Simulation summary

In the lab, Tl2In2SeS3 (layered, TlInS2 structural analog, C2/c) shows a smallest direct gap of 2.42 eV (300 K, optical transmission and reflection) and a band gap of 2.18 eV (300 K, optical transmission and reflection). According to HSE06, orthorhombic Tl2In2SeS3 (Fmm2, No. 42) has a theoretical minimum direct energy gap of 1.30 eV and a theoretical SOC-corrected band gap of 1.08 eV.

At the HSE06 level, orthorhombic MgBe2Te3 (Cmc2_1, No. 36) shows a theoretical minimum direct energy gap of 3.35 eV, a theoretical SOC-corrected band gap of 2.84 eV, a density of 4.59 g/cm3 and an E_hull (compound itself excluded from the hull) of 34 meV atom⁻¹.

In experiments on TaSbO4 (stibiotantalite, Pna21), the density is 7.53 g/cm³ (calculated from X-ray cell). In experiments on TaSbO4 (Pna21), the band gap is 3.7 eV (powder, diffuse reflectance). At the HSE06 level, monoclinic TaSbO4 (P2_1/c, No. 14) shows a theoretical minimum direct energy gap of 4.41 eV and a density of 7.02 g/cm3.

Experimentally, Bi2MoO6 (γ, koechlinite, Pca21) has a density of 8.26 g/cm³ (pycnometry). According to HSE06, orthorhombic Bi2MoO6 (Aea2, No. 41) has a theoretical minimum direct energy gap of 3.51 eV, a density of 7.85 g/cm3 and an E_hull (compound itself excluded from the hull) of -4 meV atom⁻¹.

According to r2SCAN, monoclinic RaHfSe3 (C2/m, No. 12) has a theoretical minimum direct energy gap of 0.36 eV.

At the r2SCAN+U+rVV10 level, monoclinic Bi3FeO7 (P2_1, No. 4) shows a theoretical minimum direct energy gap of 0.76 eV.

In experiments on Ca2SnS4 (orthorhombic), the band gap is 2.32 eV. According to HSE06, orthorhombic Ca2SnS4 (Pbam, No. 55) has a theoretical minimum direct energy gap of 1.78 eV and a theoretical SOC-corrected band gap of 1.68 eV.

According to HSE06, monoclinic KAg2VO4 (C2/c, No. 15) has a theoretical minimum direct energy gap of 3.25 eV.

As measured, Si (phase not stated) has a smallest direct gap of 3.4 eV (4.2 K, at the Γ point). At the HSE06 level, hexagonal diamond Si (P63/mmc) shows a theoretical minimum direct energy gap of 1.70 eV.

According to HSE06, orthorhombic Cs2Cu2HgSeS2 (Cmcm, No. 63) has a theoretical minimum direct energy gap of 1.01 eV.

According to r2SCAN+rVV10, K6Bi2O (R-3) has a theoretical minimum direct energy gap of 0.61 eV.

According to HSE06, Cu2SiO3 (P2221) has a theoretical minimum direct energy gap of 3.50 eV.